Simulation summary

compound, space group, system, experimental value, theory, remark, result
InZnI₃, C2/m, -, -, DFT-r2SCAN, -, threshold energy for strong absorption (10 per micrometer) 3.411 eV; R at 589 nm 17.83 %; refractive index at 589 nm 2.462; k at 589 nm 0.000; refractive index at 193 nm 1.568; k at 193 nm 1.287
Ru₂Ga₂Ge, P3̄m1, -, -, MACE-MPA-0 (machine-learned potential), -, minimum optical phonon frequency ω_min at the Γ point (imaginary modes negative) 96.80 cm⁻¹
In9SnBi2, P4/mmm, -1% biaxial strain in the (001) plane, -, DFT (LDA), -, density of states within about 0.4 eV of the Fermi energy 0.502 states/eV per atom
MnPt₃, P4/mmm, +1.6% (001) biaxial strain, -, DFT-r2SCAN, doubtful, strain energy 6.747 meV per atom
C₃₀H₁₀F₆N₂O₄S₂, P2₁/c, pressure: 2 GPa, -, MACE-MPA-0+D3(BJ) (machine-learned potential), -, minimum optical phonon frequency ω_min at the Γ point (imaginary modes negative) 37.60 cm⁻¹
Ca₂Cu₂ZnO₂S₂, I4/mmm, -1.5% (100) biaxial strain, -, SevenNet-l3i5+D3(BJ) (machine-learned potential), -, strain energy 3.632 meV per atom; mean in-plane normal stress in the tension-positive convention -2.840 GPa
C₈H₆F₃NO, P1̄, pressure: 3 GPa, -, evGW@r²SCAN, -, calculated minimum direct band gap 6.199 eV
ZnScAlSeTe₃, P1, -, -, DFT-PBEsol, -, electron band mass 0.42 mₑ
CdTa₂Mo, P4/mmm, -, -, MS-B86bl, -, enthalpy of formation 0.1 eV/atom
Sr₃FeNb₂O₉, P3̄m1, -, -, PET-OMat-S (machine-learned potential), -, "elastic tensor component C44 66.57 GPa; Poisson's ratio (Voigt–Reuss–Hill average) 0.156; speed of sound (longitudinal, polycrystalline) 5.623 km/s; polycrystalline shear wave velocity 3.590 km/s; Debye temperature derived from elastic moduli 497.0 K"
ordered AlP₀.₈Sb₀.₂, R3m, -, -, AM05, doubtful: it includes the strain energy of another functional's geometry, enthalpy of formation -0.4 eV/atom
PICl₆, P4̄2₁m, -, "a = 9.26, c = 5.68 Å (crystal structure determination), density = 2.53 g/cm³ (tetragonal, single crystal, X-ray density from lattice constants, X-ray diffraction)", HSE06+D3, -, a 9.659 Å; c 5.663 Å; mass density 2.330 g/cm³; average distance from each atom to its closest neighbor 2.164 Å; minimum distance from I to its nearest neighbors 2.539 Å; largest I–ligand distance in the first coordination shell 2.539 Å
Ba₃Ga₂O₆, I4/mmm, -, -, MGGAC, -, direction-averaged hole mass mh (harmonic mean) 1.212 mₑ
AlGa₂, I4/mmm, -, -, DFT-HSE06, -, calculated bandgap energy 0.0 eV
La₇O₅F₁₁, C2, -, -, SevenNet-l3i5 (machine-learned potential), without LO-TO splitting, highest optical phonon frequency at Γ 515 cm⁻¹
TiWMn₄, F4̄3m, -, -, MS2, -, density of states within about 0.2 eV of the Fermi energy 1.220 states/eV per atom